[r2SCAN] LaMg4Rh2 (P42/mnm): volume = 20.4 Å³ per atom
[r2SCAN+rVV10] MgCu₂ (Cmcm): volume = 13.5 Å³ per atom; vs measured: MgCu2 (Fd-3m): volume 14.42 Å³/atom (diffraction)